We ran PBEsol+D3(BJ) on BiINa₂O₆ in Fm-3m, #225 (remark: doubtful: it includes the strain energy of another functional's geometry) and found that its E_f is -1.0 eV atom⁻¹.
In the lab, CuSe2Tl (I-42d) shows a formation enthalpy of -97.22 kJ/mol (298 K, EMF with liquid electrolyte). We ran r2SCAN on CuSe₂Tl in I-42d, #122 and found that its E_f is -0.3 eV atom⁻¹.